DFT (r2SCAN) run on Cd2ZnSe2S (Imm2) finished: average volume per atom = 25.4 Å³ per atom
DFT (r2SCAN) run on monoclinic Cu2SiS3 finished: average volume per atom = 17.4 Å³ per atom
DFT (r2SCAN) run on hexagonal Pd5GeSb (No. 185) finished: average volume per atom = 16.1 Å³ per atom
DFT (r2SCAN) run on orthorhombic BaAg2GeS4 (No. 23), spin-restricted finished: average volume per atom = 23.9 Å³ per atom; vs expt.: BaAg2GeS4 (I-42m): volume = 23.36 Å³/atom (diffraction)